Simulation summary

compound & space group & system & functional & remark & volume [A^3/atom] & measured \\
\hline
TaW3CN3 & No. 156 & - & PBEsol & - & 12.1 & - \\
YMgAl4 & No. 216 & - & MACE-MPA-0 (machine-learned potential) & - & 19.6 & - \\
BaRhCoSb2 & I-4m2 & - & PBEsol & - & 22.9 & - \\
Sr2NiZnN & No. 123 & - & r²SCAN & - & 21.0 & - \\
CoNi2Ga & No. 123 & - & OFR2 & - & 11.1 & - \\
Pt2AgAu & No. 10 & - & EAM (force field) & - & 15.6 & - \\
GeTe2 & Fdd2 & - & r²SCAN & - & 38.2 & - \\
TlAsSe2 & No. 160 & - & r2SCAN+SOC & - & 26.1 & TlAsSe2 (P21/c): volume 27.29 Å³/atom (293 K, diffraction) \\
NbWSSe3 & No. 156 & pressurized to 8 GPa & rev-vdW-DF2 & - & 18.6 & - \\
Rh2Ni2Mg3In & No. 69 & ε_biax = -1.5% in the (100) plane & PBEsol & - & 14.3 & - \\
AgCu2Al4 & No. 65 & - & PET-OMat-S (machine-learned potential) & - & 15.6 & - \\
FePdCu2 & P4mm & -1% uniaxial strain along [100] & r²SCAN & - & 12.6 & - \\
TiSn3S3Se5 & No. 156 & uniaxial [1-100] strain of +0.8% & PET-MAD-S 1.6+D3(BJ) (machine-learned potential) & - & 24.1 & - \\
Na2CdSSe & No. 8 & - & PBEsol & - & 23.2 & - \\
SrPbAlNbO6 & No. 216 & - & MS-B86bl & - & 12.2 & - \\
D022 titanium trialuminide & No. 139 & - & HSE12s & - & 15.6 & - \\
La2Pt4ZnAg3 & C222 & -2% biaxial strain in the (100) plane & r²SCAN & - & 20.2 & - \\
Pb4Sn2SeTe5 & No. 156 & - & MACE-MPA-0 (machine-learned potential) & - & 33.7 & - \\
LaAlGa2 & No. 164 & - & LDA & - & 22.2 & - \\
α-lithium iodate & - & - & r²SCAN & - & 13.4 & volume 13.44 Å³/atom (diffraction) \\
Na2Li2SnO4 & C2/m & -1.5% uniaxial strain along [100] & PBEsol & - & 11.7 & - \\
Mg2AuAg & No. 225 & - & r2SCAN-L & - & 17.8 & - \\
SrCu2O3 & No. 65 & - & r²SCAN & - & 13.2 & - \\
LaMo2Ga2C & No. 123 & - & r²SCAN & - & 17.3 & - \\
TaAu3 & P4/mmm & - & LDA & - & 16.7 & - \\
PbSe & P63/mmc & - & PET-OMAD-S (machine-learned potential) & - & 28.8 & PbSe (Fm-3m): volume 28.67 Å³/atom (298 K, diffraction) \\
TiNbAlN & No. 187 & - & r²SCAN & - & 13.6 & - \\
Ti2CoAl3 & No. 166 & pressurized to 2 GPa & EAM (force field) & doubtful: it relaxed to a cell whose proportions differ from the given one's by over 8% & 15.7 & - \\
SrLaGa4 & No. 119 & - & PBEsol & - & 23.6 & - \\
Sn3Ge2SiN8 & No. 160 & - & PBEsol & - & 11.2 & - \\
ZrTiGe2O8 & No. 71 & - & rigid-ion Morse (force field) & - & 10.5 & - \\
MgZn2S2Se & P3m1 & - & PET-OMat-S (machine-learned potential) & - & 22.3 & - \\